Ge2SeTe in R3m; HSE06 hybrid DFT; calculated band gap: 0.45 eV
TaNb3Au2 in Amm2, on the lattice of TaMo3Au2; HISS; calculated band gap: 0.00 eV
YZn₂AlSi in Imm2; GGA-PBEsol; calculated band gap: 0.00 eV
Co₂NiGe₂ in R3m, at a pressure of 12 GPa; HSE12; calculated band gap: 0.00 eV
ordered Sn₀.₅Si₀.₅O₂ in I4₁/a; HISS; calculated band gap: 5.12 eV
Zr₂Ir in I4/mmm; HSE06 hybrid DFT; calculated band gap: 0.00 eV [experimental value: Zr2Ir (I4/mcm): band gap 0 eV (a metal, no gap)]
alpha-Zn2V2O7 in C2/c, +1.5% shear strain between [010] and [100]; HISS; calculated band gap: 4.68 eV
Ba₂YLuO₅ in P1; HSE06 hybrid DFT; calculated band gap: 4.03 eV
TiNbCoSi₂ in I4̄m2, at a pressure of 5 GPa; DFT-LDA; calculated band gap: 0.00 eV
ordered W₀.₂₅Mo₀.₇₅Se₂ in P6̄m2; HSE06+D3(BJ); calculated band gap: 1.12 eV
Ga₆PAs₄Sb in Pmm2; OFR2; calculated band gap: 0.58 eV
β-molybdenum monoboride in Cmcm, ε_biax = +3.6% in the (100) plane, all other strains zero; HSE06 hybrid DFT; calculated band gap: 0.00 eV [experimental value: unstrained MoB (β, Cmcm): band gap 0 eV (metallic, no gap)]
Cd2HgZnSe4 in P-4m2; HSE06 hybrid DFT; calculated band gap: 1.16 eV
Ga₃Al₂N₄P in R3m, ε_biax = +1% in the (101̄0) plane, all other strains zero; HSE12; calculated band gap: 0.00 eV
Ca₆SeS₅ in C2/m; DD-RSH-CAM+SOC; calculated band gap: 3.99 eV
Nb₆CN₅ in P6̄m2; SOGGA; calculated band gap: 0.00 eV
ZnAl4As4S in R3m; HSE06 hybrid DFT; calculated band gap: 2.17 eV
LaYRhCu in Amm2; r2SCAN meta-GGA; calculated band gap: 0.00 eV
SrTa2O6 in P4/mmm; r2SCANh; calculated band gap: 3.40 eV [experimental value: SrTa2O6 (Pnma): band gap 4.4 eV (powder, diffuse-reflection absorption spectroscopy)]
LaAsO₄ (lanthanum arsenate) in I4₁/amd; HISS; calculated band gap: 7.35 eV
Ga₂O₃ (gallium oxide) in R3̄; r2SCAN meta-GGA; calculated band gap: 3.53 eV [experimental value: Ga2O3 (C2/m): band gap 4.9 eV (direct)]
YScSb in P4/nmm; SCAN; calculated band gap: 0.00 eV
ZrVB₄ in Immm, lattice fixed to that of TaVB₄; HISS; calculated band gap: 0.00 eV
CuBi2VO6 in C2/m; r2SCAN meta-GGA (remark: doubtful: a missing or small moment may come from starting with too little spin, or none); calculated band gap: 0.00 eV
Ga4S4TeSe in Imm2; HSE06 hybrid DFT; calculated band gap: 3.05 eV
ScAu₂NiB in P4/mmm; r2SCAN meta-GGA; calculated band gap: 0.00 eV
Mg₃BN₃ (magnesium boron nitride) in P6₃/mmc, +1.5% [11̄00] uniaxial strain; SCAN0; calculated band gap: 3.29 eV
Rb₂AuCuSe₂ in C2/m, -1% [100] uniaxial strain; DD-r2SCANH; calculated band gap: 3.12 eV
TaSi2 in Fddd, +6.75% shear strain between [100] and [001]; HSE06 hybrid DFT; calculated band gap: 0.00 eV [experimental value: unstrained TaSi2 (P6222): band gap 0 eV (a metal, no gap)]
AuRhS2 in R-3m; r2SCAN meta-GGA; calculated band gap: 0.92 eV
ZrPtAg in I4mm; PBEsol+SOC; calculated band gap: 0.00 eV
ScGa₂AlN₄ in P4̄m2, (110) in-plane biaxial strain of -2%; PBE0; calculated band gap: 4.26 eV